First-principles data

Calculations on a neutral Hf vacancy (site 5 of 6) in Hf6NbC4N3 in Cm (42-atom cell) with r²SCAN yield a mean radial displacement of the defect's first coordination shell (positive outward) of 0.137 Å. With r2SCAN+rVV10+SOC, we obtain for orthorhombic W$_2$C a DOS near E$_F$ (about ±0.4 eV) of 0.465 states/eV per atom. Calculations on the (101) surface of Pt$_2$Ag$_3$ in I4/mmm (8.3 Å slab) with r²SCAN yield a surface energy σ of 1.31 J m-2. With GGA-PBEsol, we obtain for Ru on the In site (Ru$_\text{In}$) (site 5 of 6) in ordered In$_{0.75}$Al$_{0.25}$P$_{0.625}$Sb$_{0.375}$ in Pm (1 in every 12 substituted) a ΔE$_{sub}$ of 1.37 eV. With HSE, we obtain for the neutral vanadium vacancy (Vac$_\text{V}$) in Ti$_5$VC$_3$ in Cmmm (supercell size: 36 atoms, reference: pure elements) (remark: doubtful: it includes the strain energy of another functional's geometry) a formation enthalpy of 5.14 eV. With GGA-PBEsol, we obtain for ordered Mg$_{0.75}$Hg$_{0.25}$Te$_{0.5}$Se$_{0.5}$ in Cmm2 a formation energy from the elements of -0.79 eV atom⁻¹. With r²SCAN, we obtain for YScCu$_2$O$_2$Te$_2$ in P4mm a volume of 17.8 Å³ per atom. Calculations on a sheet of InSbS3 in C2/m (1 layer) with SevenNet-l3i5+D3(BJ) (machine-learned potential) yield a cleavage energy of 0.34 J m-2. Calculations on the (100) surface of Y$_3$GeC in Cmcm (7.4 Å slab) with r2SCAN+SOC (remark: doubtful: the cells may differ in a second way, such as a distortion that only some of them made, so their differences needn't come from the stated change) yield a work function Φ of 2.67 eV. Calculations on the (11$\bar{2}$0) surface of PdS in P6$_3$/mmc (9.0 Å slab) with GGA-PBEsol yield a mean distance to the closest neighbouring atom of 2.416 Å, a z$_{max}$ − z$_{min}$ of the slab's atomic positions of 7.131 Å and a minimum distance between any two atoms of 2.375 Å. Calculations on La6Sb2AsBr6 in No. 162 with optB88-vdW (remark: doubtful: it includes the strain energy of another functional's geometry) yield an alloy formation enthalpy from the P$\bar{3}$m1 parent compounds La$_2$SbBr$_2$ and La$_2$AsBr$_2$ of 6.308 meV/atom. With GGA-PBEsol, we obtain for a slab cut parallel to the (100) plane of Ca$_2$CuFeO$_3$S (t ≈ 8 Å, outermost Fe atoms replaced with Co) (remark: doubtful) a DOS near E$_F$ (about ±0.2 eV) of 0.363 states/eV per atom. Calculations on the neutral Al vacancy (V$_\text{Al}$) (site 3 of 3) in Ca$_2$YAl$_9$ in R$\bar{3}$m (supercell size: 48 atoms, reference: pure elements) with DFT-LDA (remark: doubtful: it includes the strain energy of another functional's geometry) yield a formation enthalpy of 1.13 eV. Calculations on MgLa2Y in C2/m with r²SCAN yield a formation energy from the elements of -0.05 eV atom⁻¹. With SOGGA, we obtain for Sc$_5$ZrAu$_4$ in P4/mmm a DOS near E$_F$ (about ±0.2 eV) of 0.918 states/eV per atom. Calculations on BaAuSb in P6$_3$/mmc with r²SCAN yield an a of 4.800 Å and a c-axis lattice parameter of 9.418 Å. Experiment gives BaAuSb (P63/mmc) a = 4.75, c = 9.327 Å (synchrotron powder X-ray diffraction). With r2SCAN+D3(BJ), we obtain for In on the Sn site (In$_\text{Sn}$) (next to 6 S) in ordered HfSnS$_{3.5}$Se$_{0.5}$ in P3m1 (1 in every 6 substituted) a total spin magnetic moment of the cell of 0.973 Bohr magnetons and a maximum local spin moment of 0.095 Bohr magnetons. With r²SCAN, we obtain for In$_4$Al$_2$B$_2$SbAs$_7$ in Cm a volumetric mass density of 5.158 g/cm3, a mean distance to the closest neighbouring atom of 2.344 Å, an a of 14.19 Å, a length of lattice vector b of 8.052 Å, a c-axis lattice parameter of 8.077 Å and a β (conventional cell) of 124.5 °. With PET-OMat-S (machine-learned potential), we obtain for the neutral La vacancy (V$_\text{La}$) in KLaGeS$_4$ in P2$_1$ (supercell size: 28 atoms, reference: pure elements) a formation enthalpy of 7.77 eV. With mBEEF, we obtain for the (100) surface of CuAl2-type Ta$_2$Ni (12.3 Å slab) a DOS near E$_F$ (about ±0.2 eV) of 1.037 states/eV per atom. With r²SCAN, we obtain for the (001) surface of CoPt2 in Cmcm (5.7 Å film) (remark: doubtful: it includes the strain energy of another functional's geometry) a surface energy σ of 2.15 J m-2. Calculations on Se on the Te site (Se$_\text{Te}$) in Zr$_6$RuTe$_2$ in P31m (1 in every 6 substituted) with GGA-PBEsol yield a ΔE$_{sub}$ of -0.52 eV. With r²SCAN, we obtain for neutral antisite Al on the Ti sublattice (Al$_\text{Ti}$) (site 5 of 5) in TiAl in P3m1 (40-atom supercell) a DOS near E$_F$ (about ±0.4 eV) of 0.805 states/eV per atom. With HSE, we obtain for the neutral Cs vacancy (V$_\text{Cs}$) in Cs$_2$NaTiF$_6$ in Fm$\bar{3}$m (30-atom supercell) a total spin magnetic moment of the cell of 2 Bohr magnetons. With GGA-PBEsol, we obtain for Mn on the Fe site (Mn$_\text{Fe}$) in FePt$_2$Cu in Pmmm (1 in every 8 substituted) a ΔE$_{sub}$ of -0.48 eV. With r2SCAN+D3(BJ), we obtain for ScSb$_3$Se$_4$TeS in Pm a CBM effective mass of 0.43 m0. Calculations on the neutral H interstitial (H$_\text{i}$) in KCdFCl$_2$ in P2$_1$/m (30-atom supercell) with TASK yield a total spin magnetic moment of the cell of 1 Bohr magnetons and a maximum local spin moment of 0.348 Bohr magnetons. Calculations on ordered Ta$_8$CuAuAl$_{1.5}$Ga$_{0.5}$ in I422 with PET-MAD-S 1.6 (machine-learned potential) yield a polycrystalline shear wave velocity of 2.617 km s⁻¹ and a Debye temperature from elastic constants of 337.6 K. With HSE, we obtain for a slab cut parallel to the (11$\bar{2}$0) plane of Ba$_2$AgSi (film thickness ~9 Å, plane indexed on the ordered lattice, Cu replacing the outermost Ag atoms) (remark: doubtful: the cells may be in different spin or electronic states, so their differences needn't come from the stated change) an electron affinity (EA) of 2.21 eV. With HSE, we obtain for As on the Si site (As$_\text{Si}$) in Co$_2$AlSi$_2$ in P$\bar{3}$m1 (1 in every 18 substituted) a ΔE$_{sub}$ of 0.83 eV. Calculations on neutral antisite La on the Zn sublattice (La$_\text{Zn}$) in LaZnGa$_3$ in P$\bar{1}$ (30-atom supercell) with HSEsol yield a DOS near E$_F$ (about ±0.4 eV) of 0.266 states/eV per atom. With HISS, we obtain for Na on the Mg site (Na$_\text{Mg}$) in ordered MgSiP$_{0.5}$As$_{1.5}$ in C2 (1 in every 8 substituted) a computed width of the largest electronic gap close to E$_F$ of 0.880 eV, a computed HOMO-LUMO energy gap ΔE$_{HL}$ of 0.872 eV, a total spin magnetic moment of the cell of 1 Bohr magnetons and a maximum local spin moment of 0.275 Bohr magnetons.